Calculated properties

Q: What does PET-MAD-S 1.6 (machine-learned potential) give for trigonal WMo<sub>2</sub>N<sub>3</sub> (space group P-3m1) (remark: without LO-TO splitting)?
A: The top optical phonon is 603 cm-1.

Task: estimate the vdW-DF2 result for beta-quartz silicon(IV) oxide (remark: without LO-TO splitting).
Answer: top optical phonon 1125 cm-1
Experiment gives SiO2 (P42/mnm) a highest zone-centre phonon of 966.2 cm⁻¹ (Raman).

Q: What does PBEsol give for GeSiO4 (space group Cmmm) (+1.5% biaxial strain in the (001) plane) (remark: without LO-TO splitting)?
A: The top optical phonon is 843 cm-1.

Q: What does PET-MAD-S 1.6 (machine-learned potential) give for orthorhombic InNbO<sub>2</sub>S<sub>2</sub> (space group Cmmm) (remark: without LO-TO splitting)?
A: The top optical phonon is 674 cm-1.

Task: estimate the PET-OMat-S (machine-learned potential) result for hexagonal Mg<sub>4</sub>As<sub>2</sub>S (space group P-6m2) (remark: without LO-TO splitting).
Answer: top optical phonon 430 cm-1

Task: estimate the PBEsol result for rhombohedral Cu<sub>2</sub>SnGeO<sub>6</sub> (space group R3) (remark: without LO-TO splitting).
Answer: top optical phonon 655 cm-1

Q: What does MACE-MPA-0 (machine-learned potential) give for trigonal PbSi<sub>3</sub>C<sub>4</sub> (space group P3m1) (remark: without LO-TO splitting)?
A: The top optical phonon is 784 cm-1.

Q: What does rSCAN give for 2H-SiC (space group P63mc) (+0.75% biaxial strain in the (0001) plane) (remark: without LO-TO splitting)?
A: The top optical phonon is 842 cm-1.
Experiment gives unstrained SiC (3-layer polytype, F-43m) a highest zone-centre phonon of 795 cm⁻¹ (Raman).

Q: What does PBE+D3(BJ) give for monoclinic BiTaCl<sub>8</sub> (space group P2) (remark: without LO-TO splitting)?
A: The top optical phonon is 394 cm-1.

Task: estimate the PBE result for Sc4InN5 (space group R-3m) (remark: without LO-TO splitting).
Answer: top optical phonon 624 cm-1

Q: What does GFN1-xTB (tight binding) give for orthorhombic TaWMo<sub>2</sub>S<sub>8</sub> (space group Pmm2) (remark: without LO-TO splitting)?
A: The top optical phonon is 411 cm-1.

Q: What does LDA give for orthorhombic TiMo (space group Cmmm) (+3% strain applied along the [001] axis) (remark: without LO-TO splitting)?
A: The top optical phonon is 239 cm-1.